r2SCAN+rVV10 predicts that Eu₃(BO₃)(PO₄) [R3m] has a volume of 13.2 Å³/atom.
r²SCAN predicts that Na₇LiO₄ [Pm] has a volume of 12.1 Å³/atom.
r²SCAN predicts that Sc₂NpSe₆ [Cmcm] has a volume of 22.8 Å³/atom.
r²SCAN predicts that GdRuGe [Pnma] has a volume of 18.9 Å³/atom.
rev-vdW-DF2 predicts that SbNS₂F₆ [C2/m] has a volume of 16.9 Å³/atom.
r2SCAN+rVV10 predicts that TlCu₄Br₅ [P3m1] has a volume of 24.4 Å³/atom.
r²SCAN predicts that LiSr₂F₄ [R3m] has a volume of 17.4 Å³/atom.
In experiments on ZnTe (F-43m), the volume is 28.22 Å³/atom (diffraction). HSE predicts that zinc telluride (ZnTe) [F4̄3m] has a volume of 29.1 Å³/atom.